TlCsClI (space group P4mm, No. 99) / HSE06@PBE / calculated bandgap energy: 3.06 eV
LuB₂ (lutetium diboride), (112̄0)-oriented film, around 10 angstroms thick, outermost lutetium swapped out for scandium / GGA-PBEsol / calculated bandgap energy: 0.00 eV
Mo₂S₃Se (space group C2/m, No. 12), 2D sheet, 3 monolayers / HSE06@PBE / calculated bandgap energy: 1.50 eV; vs lab value: Mo2S3Se (alloy, P63/mmc): optical gap = 1.79 eV (1 layer, photoluminescence)
merenskyite (palladium ditelluride), (101̄0)-oriented surface, 7.0 Å thick / GGA-PBEsol / calculated bandgap energy: 0.00 eV; vs lab value: bulk PdTe2 (C6, P-3m1): band gap = 0 eV (a metal, no gap)
NiAs-type vanadium phosphide(101̄0) slab, 10.9 Å thick / MS2 / calculated bandgap energy: 0.00 eV
CuPt-ordered In₂PAs / HSE06 / calculated bandgap energy: 0.89 eV
Al₄GaP₅(112̄0) slab (space group R3m, No. 160), 5.8 Å thick / HSE03 / calculated bandgap energy: 0.88 eV
In₈Te₂Se₅S (space group Pm, No. 6), 2D sheet, 2 monolayers / PBE0@PBE / calculated bandgap energy: 2.13 eV
AlTaO₄ (aluminum tantalate) (space group Pbcn, No. 60), (010)-oriented surface, 5.6 Å thick / HSE06@PBE / calculated bandgap energy: 6.34 eV
Sb₂Se₃ (antimony selenide) (space group Pnma, No. 62), 2D sheet, layer number N = 1 / r²SCAN+rVV10 / calculated bandgap energy: 1.03 eV; vs lab value: bulk Sb2Se3 (orthorhombic, Pnma): band gap = 1.2 eV
As2Sb2Se3Te3 (space group P-1) / r²SCAN+D3(BJ) (remark: doubtful: the k-points may have missed a band edge, or a crossing of bands) / calculated bandgap energy: 0.35 eV
SnGeO4 (space group F222) / HSE06@PBE / calculated bandgap energy: 3.01 eV
chalcopyrite zinc tin arsenide (space group I4̄2d, No. 122) / rSCAN / calculated bandgap energy: 0.34 eV; vs lab value: band gap = 0.73 eV (chalcopyrite, at Γ)
GaInSSe (space group P6₃mc, No. 186), 2D sheet, 2 monolayers / HSE06@PBE / calculated bandgap energy: 1.98 eV
β-lithium phosphate / GGA-PBE / calculated bandgap energy: 6.13 eV; vs lab value: Li3PO4 (Pnma): optical gap = 8.16 eV (single crystal, 293 K, optical absorption edge at K = 100 cm-1)
3R-MoS2 (space group R3m), sheet, 4 layers / HSE06@PBE / calculated bandgap energy: 1.39 eV
zinc-blende cadmium selenide(110) slab (space group F4̄3m, No. 216), 11.0 Å thick / HSE06@PBE / calculated bandgap energy: 1.91 eV; vs lab value: bulk CdSe (zincblende, F-43m): band gap = 1.67 eV
AlScN₂ (space group Pmm2, No. 25) / r²SCAN / calculated bandgap energy: 1.22 eV
YTlS₂(112̄0) slab (space group R3̄m, No. 166), 7.9 Å thick / HSE06@PBE / calculated bandgap energy: 2.52 eV
GaAlN2 (space group P4/mmm), (110) surface, 6.2 Å film / LDA / calculated bandgap energy: 0.29 eV
IrTiSi₂ (space group P2₁/m, No. 11) / GGA-PBE / calculated bandgap energy: 0.00 eV
cubic gallium phosphide / GW (G0W0 from PBE) (remark: doubtful: the k-points may have missed a band edge, or a crossing of bands) / calculated bandgap energy: 2.08 eV; vs lab value: band gap = 2.26 eV (zinc blende, indirect)
GaTeCl (space group Pnnm, No. 58), 2D sheet, 3 monolayers / PBE0@PBE / calculated bandgap energy: 3.63 eV
HfMgN₂(110) slab (space group I4̄2d, No. 122), 3.4 Å thick / GGA-PBE / calculated bandgap energy: 1.22 eV
ZnMg₃O₄ (space group I4/mmm, No. 139) / GGA-PBE / calculated bandgap energy: 2.35 eV
HfCaO₂F₂(112̄0) slab (space group R3m, No. 160), 5.5 Å thick / HSE06@PBE / calculated bandgap energy: 6.13 eV
SnSiO₄(100) slab (space group Pmn2₁, No. 31), 6.0 Å thick / HSE06+D3(BJ) (remark: doubtful: the cells may differ in a second way, such as a distortion that only some of them made, so their differences needn't come from the stated change) / calculated bandgap energy: 2.83 eV
CoPtGeSi (space group Pmn21), (100) surface, 5.2 Å film / optB86b-vdW / calculated bandgap energy: 0.00 eV
Ga₃InAl₂Sb₆(101̄0) slab (space group P31m, No. 157), 6.6 Å thick / HSE06 / calculated bandgap energy: 1.00 eV
SnPbS₂ (space group R3̄m, No. 166) / HSE06@PBE / calculated bandgap energy: 0.00 eV; vs lab value: SnPbS2 (Pnma): optical gap = 1.05 eV
alpha-tungsten diphosphide(100) slab, 3.7 Å thick / AM05 / calculated bandgap energy: 0.00 eV; vs lab value: bulk WP2 (Cmc21): band gap = 0 eV (a metal, no gap)
VTa₂C₃, (001)-oriented film, parent-cubic {110} orientation, thickness of about 14 Å, with replacement of the outermost tantalum by niobium / optB88-vdW / calculated bandgap energy: 0.00 eV